Computed values

GGA-PBE predicts that InAlAsSb (space group Pmm2) (on the lattice of InGaAsSb) has a theoretical lowest direct band-gap energy E_dir of 0.222 eV.
rev-vdW-DF2 gives a 2D sheet of ordered WSe0.5Te1.5 (uniaxially strained in-plane by +3%, normal to a shortest lattice vector) a theoretical lowest direct band-gap energy E_dir of 0.986 eV.
r2SCAN+rVV10 predicts that the cobalt nickel silicide CoNi3Si4 (space group R3, no. 146) has a volume of 11 A^3/atom.
r2SCAN+D4 predicts that CaMgO2 (space group Fd-3m) (remark: doubtful: it includes the strain energy of another functional's geometry) has a formation energy from the elements of -3.1 eV/atom.
rev-vdW-DF2 gives InB7P8 (space group Pmm2, no. 25) a formation energy from the elements of 0.3 eV/atom.
mBJ gives Hf2ZrTiS8 (space group P-42m) (at 10 GPa) (remark: doubtful) a conduction-band effective mass of 0.80 m_0.
DFT-LDA gives ordered InP0.5As0.5 (space group P3m1, no. 156) (uniaxial strain ε = -1.5% along [0001]) an energy relative to the unstrained structure of 1.936 meV per atom and a stress along the uniaxial loading direction (positive for tension) of -1.613 GPa.
PET-OMAD-S+D3(BJ) (machine-learned potential) predicts that ordered AlSe0.875S0.125 (space group Pm, no. 6) has a lowest zone-centre optic mode frequency (negative when imaginary) of 29.34 cm⁻¹.
GGA-PBE predicts that GeSi2N4 (space group P21/m, no. 11) (uniaxial strain ε = +1.6% along [001]) has a cell length a of 7.779 Å, a cell parameter along the b axis of 2.977 Å, a lattice parameter c of 7.944 Å, a ρ_calc of 3.861 g/cc, a mean nearest-neighbour distance of 1.761 Å and a smallest first-neighbour distance of silicon of 1.742 Å.
GGA-PBEsol gives YSc2In2N5 (space group R-3m) (-1% biaxial strain in the (11-20) plane) (remark: doubtful) a conduction-band effective mass of 0.57 m_0.
revPBE+D3(BJ) gives GaPSe4 (space group I-4, no. 82) (-3.6% biaxial strain in (001), no Poisson relaxation) (remark: doubtful: it relaxed to a cell whose proportions differ from the given one's by over 8%) a theoretical lowest direct band-gap energy E_dir of 1.549 eV.
Experimentally, unstrained SnSe (orthorhombic, Pnma) has a band gap of 0.9 eV. r2SCAN+rVV10 gives rock-salt SnSe (space group Fm-3m, no. 225) (lattice fixed to that of PbSe) a theoretical bandgap energy of 0.0 eV.
In the lab, unstrained BiFeO3 (R3c) shows a volume of 12.46 Å³/atom (298 K, diffraction). GGA-PBE predicts that α-BiFeO3 (uniaxial strain ε = +1.6% along [0001]) (remark: not the ground state) has a volume of 13 A^3/atom.
When AgInTe2 (I-42d) is measured, the highest zone-centre phonon is 168 cm⁻¹ (far-infrared reflectivity). PBE+D3 predicts that chalcopyrite AgInTe2 (remark: without LO-TO splitting) has an ω_max(Γ) of 167 cm⁻¹.
PBE+D3(BJ) gives SbBN2 (space group R3) (on the lattice of AlBN2) a directional harmonic mean hole mass ⟨1/m_h*⟩⁻¹ of 0.882 m_0.
When unstrained SiO2 (P6222) is measured, the volume is 13.23 Å³/atom (diffraction). GGA-PBEsol gives β-quartz SiO2 (uniaxial strain ε = -2.4% along [1-100]) a volume of 14 A^3/atom.